crystal & symmetry & experimental value & method & cell volume per atom [Å3/atom] \\
\hline
chalcopyrite ZnSnAs2 & I-42d & volume = 25.04 Å³/atom (diffraction) & PET-MAD-S 1.6 (machine-learned potential) & 25 \\
Ti$_2$Mo$_3$Si$_4$ & P2$_1$/c & - & PBEsol & 14 \\
ordered Ta$_{0.75}$Nb$_{0.25}$Rh$_3$ & Im-3m & - & MS1 & 14 \\
Li$_3$Ag$_3$Au$_5$ & Cm & - & r²SCAN & 16 \\